Computed values

MS1 predicts that substitutional cadmium on the gallium site (Cd_Ga) in corundum-type Ga2O3 (1 in 28) has a calculated widest gap near the Fermi level of 2.566 eV and a calculated gap between filled and empty levels of 0.000 eV. Experimentally, undoped Ga2O3 (α, corundum, R-3c) has a band gap of 5.1 eV. B1WC predicts that substitutional antimony on the bismuth site (Sb_Bi) in Sr2ZnPBi (space group P-1) (1 in 6) (remark: doubtful: the step to a band edge, which was taken from another method's bands, may not hold here) has a calculated widest gap near the Fermi level of 0.817 eV and a calculated gap between filled and empty levels of 0.817 eV. DFT-HSE06 gives O substituting for Cl (10-fold site) in BaSrCl4 (space group R-3m) (1 in 16) (remark: doubtful) a calculated widest gap near the Fermi level of 3.743 eV. r2SCAN+D3(BJ)-ATM gives substitutional tin on the silicon site (Sn_Si) in AlSiCN (space group P3m1) (1 in 18) a calculated widest gap near the Fermi level of 3.719 eV and a calculated gap between filled and empty levels of 3.719 eV. DFT-HSE06 gives Ga substituting for Ge (site 2 of 2) in SnGe2Si5 (space group Pmm2) (1 in 8) a calculated widest gap near the Fermi level of 0.694 eV and a calculated gap between filled and empty levels of 0.000 eV. DFT-HSE06 predicts that Ta6BaO16 (space group Amm2) has a calculated widest gap near the Fermi level of 3.765 eV and a calculated gap between filled and empty levels of 3.765 eV. RS-DDH predicts that a neutral vacancy on the boron sublattice (V_B) in AgBGeO4 (space group I-4) (28-atom cell) (remark: doubtful: the moment doesn't fit the electron count, so bands are partly filled on this k-mesh) has a calculated widest gap near the Fermi level of 1.849 eV, a calculated gap between filled and empty levels of 0.000 eV, a net spin moment of the cell of 1.25 μB and a largest spin moment on one atom of 0.160 μB. DFT-HSE06 predicts that Y2SSeH2 (space group P-3m1) has a calculated widest gap near the Fermi level of 2.817 eV and a calculated gap between filled and empty levels of 2.817 eV. DFT-HSE06 gives H substituting for O (6-fold site) in BaZrO3 (space group I4/mcm) (1 in 24) a calculated widest gap near the Fermi level of 4.665 eV and a calculated gap between filled and empty levels of 0.000 eV. Experimentally, undoped BaZrO3 (cubic perovskite, Pm-3m) has a band gap of 4.74 eV (UV-visible transmittance). optPBE-vdW gives substitutional aluminum on the thallium site (Al_Tl) in FeTlNa2O4 (space group P2/m) (1 in 4) a calculated widest gap near the Fermi level of 0.431 eV and a calculated gap between filled and empty levels of 0.431 eV. DFT-HSE06 gives Zr substituting for La in LiLa2O3H (space group Immm) (10% Zr) a calculated widest gap near the Fermi level of 2.747 eV and a calculated gap between filled and empty levels of 0.000 eV. DFT-HSE06 predicts that HgAg2SiSe2Te2 (space group C2) has a calculated widest gap near the Fermi level of 0.875 eV and a calculated gap between filled and empty levels of 0.875 eV. r2SCAN50 predicts that a neutral vacancy on the hydrogen sublattice (V_H) (4-fold site) in Na2CsH3 (space group Immm) (30-atom cell) (remark: doubtful) has a calculated widest gap near the Fermi level of 3.107 eV. DFT-r2SCAN predicts that substitutional strontium on the potassium site (Sr_K) in cubic perovskite VKF3 (1 in 8) (remark: not the ground state) has a calculated widest gap near the Fermi level of 1.308 eV and a calculated gap between filled and empty levels of 0.000 eV. MVS predicts that V2Ta2SrO11 (space group Cm) has a calculated widest gap near the Fermi level of 3.363 eV and a calculated gap between filled and empty levels of 3.363 eV. DD-r2SCANH predicts that Rb2CaNiF6 (space group Fm-3m) has a calculated widest gap near the Fermi level of 10.48 eV, a calculated gap between filled and empty levels of 10.48 eV and a largest spin moment on one atom of 1.855 μB.